Computed values

ZnBeO2 (Pna21) by DD-RSH-CAM with spin-orbit coupling -> calculated E_gap 6.50 eV
HgBe2Te3 (Cc) by r2SCAN+rVV10 -> calculated E_gap 1.63 eV
ordered Li2Hf0.75Ti0.25N2 (Pm) by r2SCAN -> calculated E_gap 1.83 eV
Lu7InCr12O48 (C2) by HSE06 -> calculated E_gap 3.33 eV
Rb2TeCl2F4 (P-1) by HSE06 -> calculated E_gap 5.20 eV
Bi2SbAsO8 (P-1) by HSE06 -> calculated E_gap 4.13 eV
CuZn6Be6GeS14 (R3) by r2SCANh -> calculated E_gap 1.61 eV
Ba2As7Br (P21/m) by DD-r2SCANH with spin-orbit coupling -> calculated E_gap 1.67 eV
KFeSi3O8 (P-1) by r2SCANh -> calculated E_gap 4.36 eV
KInGe4Se6S4 (I-4) by HSE06 -> calculated E_gap 2.80 eV
Sr15LaAcHf15O48 (P1) by r2SCAN0 -> calculated E_gap 6.55 eV
chalcopyrite CuBS2 by HSE06 -> calculated E_gap 2.74 eV; vs experiment: band gap = 3.61 eV (powder, UV-Vis diffuse reflectance)
PbTi7Si16O48 (P2) by r2SCANh -> calculated E_gap 4.51 eV
Pr2Ni2Pb (Cmmm) by r2SCAN (remark: 4f levels left out) -> calculated E_gap 0.00 eV
PbI2 (Fd-3m) by HSE06 -> calculated E_gap 3.37 eV; vs experiment: PbI2 (P-3m1): band gap = 2.6 eV (300 K)
magnesium gallate (P4122) by r2SCAN -> calculated E_gap 3.62 eV
Ag2CuTaS4 (P-42m) by HSE06 -> calculated E_gap 2.80 eV
ThZnAsN (R-3m) by HSE06 -> calculated E_gap 1.35 eV
NaBi7Sc8(BO3)16 (R-3) by r2SCANh -> calculated E_gap 0.00 eV
TiMo6S14Br12 (R-3m) by r2SCAN+D4 -> calculated E_gap 1.66 eV
GaTaTe (P4/nmm) by r2SCAN -> calculated E_gap 0.00 eV
NaGdI4 (P2/m) by HSE06 -> calculated E_gap 3.50 eV
WSeCl4 (I4) by G0W0 with spin-orbit coupling -> calculated E_gap 3.25 eV
ordered CaHf0.5Ti0.5O3 (R3) by HSE06 -> calculated E_gap 5.00 eV